compound  space group  case  functional  volume [Å³ per atom]  measured
Ti8Si5Ge3  P2/m  +4.5% biaxial strain in the (001) plane  PET-MAD-S 1.6 (machine-learned potential)  15.7  -
Ge$_{2}$SbAsTe$_{5}$  P3m1  under biaxial strain of -0.8% in the (0001) plane  rev-vdW-DF2  28.6  -
KCd$_{13}$  Fm-3c  -  PET-OMat-S (machine-learned potential)  25.0  volume = 23.39 Å³/atom (diffraction)
Pb$_{5}$OS$_{4}$  I4/mmm  -  DFT (PBEsol)  24.0  -